AgCuO2 (P21/c): theory against experiment

### Volume
| source | value | notes |
|---|---|---|
| DFT-PBEsol | 11.38 Å³/atom | calculated |
| MACE-MPA-0 (machine-learned potential) | 12.37 Å³/atom | calculated |
| vdW-DF-cx | 11.23 Å³/atom | calculated |
| DFT (r2SCAN) | 11.57 Å³/atom | calculated |
| PET-OMat-S (machine-learned potential) | 12.1 Å³/atom | calculated |
| vdW-DF3-opt1 | 11.47 Å³/atom | calculated |
| expt. | 11.88 Å³/atom | diffraction |